Simulation summary

Crystal  Symmetry  Case  experiment  Method  Result
NaScP2Se6  P-31c  gap: G0W0, wavelength: 365, thickness: 500  -  r2SCAN with independent particles and G0W0's gap, at 365 nm  refractive index at 365 nm, if that lies below the direct gap 2.97; birefringence at 365 nm, if that lies below the direct gap 0.538
CoPt₃Se₈  P3̄m1  -  -  r2SCAN+rVV10  net moment 0.00 μB/atom
Mo₃SbS₃  R3̄  -  -  derived from a Pourbaix diagram (r2SCAN+rVV10, with tabulated energies of ions and oxides)  largest driving force per Mo atom to decompose in water at pH 0 from −0.2 to 0.2 V 1.22 eV
Pd2As  Cmc21  -  Pd2As (palladoarsenide, monoclinic, P2/m): density = 10.13 g/cm³  r2SCAN  density 10.18 g/cm³; energy above competing phases 1 meV/atom; cohesive energy 4.06 eV/atom; states at Fermi level 0.28 per eV per atom
La2CuO4  Cmce  -  -  r2SCAN  energy of formation -2.85 eV/atom
In₂BiPo₂  P3̄m1  -  -  r2SCAN+rVV10  bulk modulus 23 GPa
A15 trichromium silicide  -  -  density = 6.52 g/cm³ (A15, pycnometric)  PBE  density 6.65 g/cm³; cohesive energy 4.57 eV/atom; states at Fermi level 0.69 per eV per atom
Ba2Si6P6S5  C2  -  -  r2SCAN+rVV10  energy of formation -0.76 eV/atom
KLiMg2H6  P-31m  -  -  HSE06  net moment 0.00 μB/atom
KYS₂  R3̄m  -  volume = 25.54 Å³/atom (293 K, diffraction)  r2SCANh  volume 25.8 Å³/atom
CsIBr  I4/mmm  -  -  HSE06  calculated least direct gap 2.92 eV
Li₄Mg₃CdAs₄  P4̄3m  -  -  r2SCAN  density 3.59 g/cm³; energy above competing phases 1 meV/atom; cohesive energy 2.82 eV/atom
Li2NbSe2Br  R-3m  -  -  HSE06+D3  calculated band gap 1.35 eV
Tl₂PbO₂  Pnma  -  -  r2SCAN+rVV10  calculated band gap 0.84 eV
Ni3Zr4S8  P3m1  -  -  r2SCAN  bulk modulus 94 GPa
Mn6CuZnC2  Fm-3m  -  -  r2SCAN  largest atomic moment 3.06 μB; magnetisation 1.88 T; size of the spin polarisation at Fermi level 8 %; lead of parallel spins over the best other order 19.3 meV per magnetic atom
LiScTiO₄  Cm  -  -  r2SCAN  net moment 0.00 μB/atom
tetragonal lutetium oxyhydroxide  -  -  -  HSE06  net moment 0.00 μB/atom
ZrMn₄P₂  P4/nmm  -  -  r2SCAN  volume 14.8 Å³/atom
MgSn(CO₃)₂  R3̄  -  -  r2SCAN  volume 11.4 Å³/atom
LaHg₂  P6/mmm  ISPIN = 1  -  r2SCAN  shear modulus 23 GPa; Young's modulus 60 GPa
TaSCl  R3m  -  -  r2SCAN  energy of formation -1.33 eV/atom
Ba₂PbTeO₆  R3̄  -  -  HSE06  volume 16.2 Å³/atom
La₂NiAs₂  Ibam  -  -  PBE  density 6.54 g/cm³; energy above competing phases 102 meV/atom; cohesive energy 5.00 eV/atom; states at Fermi level 0.24 per eV per atom